BNaO8Si3 in P-1, No. 2 by revTPSS => volume 12 Å³/atom; vs measured: volume = 11.33 Å³/atom (diffraction)
CaMn2O4 in Pbcm, No. 57 by BLYP => volume 12 Å³/atom; vs measured: volume = 10.89 Å³/atom (293 K, diffraction)
hexagonal MnPtGa in P63/mmc by vdW-DF-cx => volume 15 Å³/atom; vs measured: volume = 15.08 Å³/atom (diffraction)
Cr2AlC MAX phase in P63/mmc by vdW-DF3-opt2 => volume 11 Å³/atom